crystal & space group & system & method & remark & result & experimental value \\
\hline
intermetallic WRh & No. 51 & - & vdW-DF3-opt1 & without LO-TO splitting & top zone-centre optical mode 223 1/cm & - \\
calcium hydride (CaH$_2$) & No. 225 & - & PBEsol+D3 & - & ΔE (vs. Pnma phase) 63.22 meV atom⁻¹ & - \\
SiGe & No. 187 & applied [0001]–[11$\bar{2}$0] shear of +1.2% & LDA & - & calculated E$_g$^dir 0.610 eV & - \\
Sn$_2$Pt$_2$S$_6$TeSe & No. 8 & - & LDA & - & orientationally averaged effective hole mass (harmonic average) 0.710 m_e & - \\
intermetallic TiCr$_3$Al$_2$ & No. 123 & - & PET-OMat-S (machine-learned potential) & - & C$_{44}$ 88.64 GPa; Poisson's ratio (Hill) 0.215; longitudinal sound speed in the polycrystalline material 6.106 km s⁻¹; v$_t$ (polycrystal) 3.678 km s⁻¹; Debye temperature from elastic constants 499.4 K & - \\
hafnium sulfide (HfS) & No. 109 & under biaxial strain of -2% in the (001) plane & HISS & - & volume 16.5 A^3/atom & - \\
PbSi$_3$C$_3$Sn & No. 6 & +2% (001) biaxial strain, out-of-plane dimension fixed & r2SCAN & - & avg. NN distance r$_{NN}$ 2.003 Å; shortest center-to-vertex distance in the Sn coordination polyhedron 2.259 Å; d$_{max}$ from Sn to its first coordination shell 2.552 Å & - \\
cesium yttrium selenide (CsYSe$_2$) & No. 166 & - & PBEsol & - & enthalpy of formation -1.76 eV atom⁻¹ & - \\
Cu₂HgSnTe₄ & I4̄2m, #121 & - & PBEsol & - & lowest zone-center optical phonon frequency (negative if imaginary) 36.15 1/cm & - \\
intermetallic Ta$_2$Pt$_2$In & No. 139 & - & PET-OMAD-S (machine-learned potential) & - & volume 17.5 A^3/atom & - \\
CaMnSi$_2$O$_6$ & No. 148 & uniaxial [11$\bar{2}$0] strain of -1% & PBEsol & - & lowest zone-center optical phonon frequency (negative if imaginary) 107.3 1/cm & - \\
hafnium zirconium oxide (HfZrO$_4$) & No. 11 & - & PBEsol & without LO-TO splitting & top zone-centre optical mode 948 1/cm & - \\
ScCo3Al2 & P4/mmm & - & r2SCAN & - & calculated band gap 0.00 eV & - \\
rubidium potassium selenide (RbKSe$_6$) & No. 12 & - & LDA & - & D(E) averaged from about 0.2 eV below to about 0.2 eV above E$_F$ 0.909 states/eV per atom & - \\
calcium nickel nitride (Ca$_2$NiN$_2$) & No. 139 & - & optB88-vdW & doubtful: it includes the strain energy of another functional's geometry & enthalpy of formation -1.08 eV atom⁻¹ & - \\
PbMg$_3$Se$_2$Te$_2$ & No. 38 & - & PET-MAD-S 1.6 (machine-learned potential) & - & polycrystalline shear modulus in the Voigt-Reuss-Hill approximation 14.97 GPa; E$_{VRH}$ 39.37 GPa; Poisson's ratio (Hill) 0.315; longitudinal sound speed in the polycrystalline material 3.476 km s⁻¹; v$_t$ (polycrystal) 1.807 km s⁻¹; Debye temperature from elastic constants 190.8 K & - \\
C49 HfSi2 & Cmcm & at 4 GPa & r2SCAN & - & D(E) averaged from about 0.2 eV below to about 0.2 eV above E$_F$ 0.207 states/eV per atom & - \\
fluorite-type PtAl$_2$ & No. 225 & uniaxial [111] strain of +2.4% & TPSS & - & calculated band gap 0.00 eV & unstrained PtAl2 (Fm-3m): band gap = 0 eV (a metal, no gap) \\
lithium mercury iodide (Li$_2$HgI$_4$) & No. 111 & - & PBEsol & - & orientationally averaged effective hole mass (harmonic average) 0.586 m_e; polycrystalline shear modulus in the Voigt-Reuss-Hill approximation 5.19 GPa; E$_{VRH}$ 13.66 GPa; C$_{11}$ 15.97 GPa; C$_{12}$ 8.79 GPa & - \\
gallium aluminum nitride (Ga$_3$Al$_2$N$_5$) & No. 119 & external pressure of 6 GPa & HSE06 & - & calculated band gap 4.02 eV & Al0.4Ga0.6N (alloy, wurtzite, P63mc): band gap = 4.22 eV (film, 295 K, optical transmission) \\
Pb$_3$Zn$_3$Se$_5$Te & No. 156 & - & PBEsol & without LO-TO splitting & top zone-centre optical mode 207 1/cm & - \\
intermetallic Sc$_8$Zr$_2$ZnHg & No. 139 & uniaxial [110] strain of +1% & r2SCAN & without LO-TO splitting & top zone-centre optical mode 221 1/cm & - \\
CsZn₂BO₃Cl₂ & R32, No. 155 & - & G0W0+BSE & - & electron–hole binding energy of the lowest direct excitonic state 1.095 eV; lowest bright exciton energy 6.197 eV; refractive index n at 589 nm with electron-hole interaction 1.601 & - \\
rubidium gold selenide (RbAuSe) & No. 63 & with the lattice vectors of CsAuSe & r2SCAN & - & CBM effective mass 0.81 m_e & - \\